First-principles data

tsumoite (bismuth monotelluride) was studied in rev-vdW-DF2, where its density ρ equals 8.01 g cm⁻³, its formation energy with respect to competing phases equals 4 meV/atom and its D(E$_{F}$) equals 0.03 per eV per atom. In the lab, it shows a density of 8.16 g/cm³ (tsumoite, measured specific gravity).
BaPb(BO3)2 (space group R-3) was studied in hybrid DFT (HSE06), where its calculated E$_{gap}$ equals 3.55 eV.
Within hybrid DFT (HSE06), tetragonal ScIn$_{3}$S$_{6}$ (space group I4$_{1}$/amd) is found to have a calculated E$_{gap}$ of 1.78 eV.
Within DFT (r2SCAN), the (10-1) surface of Ca3Si2O7 (space group P21/c) is found to have a surface energy γ of 0.98 J/m2.
TiCrC2 (space group P63/mmc) was studied in DFT (PBEsol), where its net magnetization equals 0.00 μB per atom.
Within r²SCAN+rVV10, trigonal CaZn$_{2}$P$_{2}$ (space group P$\bar{3}$m1) is found to have a κ$_{ph}$,a (300 K, r2SCAN BTE) of 7.99 W/m-K, a r2SCAN lattice thermal conductivity κ$_{L}$ in the b direction at 300 K from the phonon Boltzmann equation of 7.99 W/m-K, a lattice thermal conductivity along the c axis at 300 K (BTE, r2SCAN) of 5.30 W/m-K, a cutoff MFP giving half of the total lattice thermal conductivity at 300 K by the BTE with the r2SCAN meta-GGA of 53.6 nm, an isotopically pure average lattice thermal conductivity at 300 K (r2SCAN, BTE) of 7.33 W/m-K and a four-phonon scattering fraction for heat-carrying modes at 300 K from the Boltzmann transport equation with r2SCAN of 7.1 %. Experimentally, CaZn2P2 (P-3m1) has a thermal conductivity of 3.3 W/(m K) (295 K, experimental lattice thermal conductivity).
Mg3MnTe4 (space group I-42m) was studied in DFT (r2SCAN), where its net magnetization equals 0.00 μB per atom.
rock-salt lithium fluoride was studied in r²SCAN0 (remark: without LO-TO splitting), where its ω$_{max}$(Γ) equals 327 1/cm. Measurements on LiF (Fm-3m) find a highest zone-centre phonon of 305.2 cm⁻¹.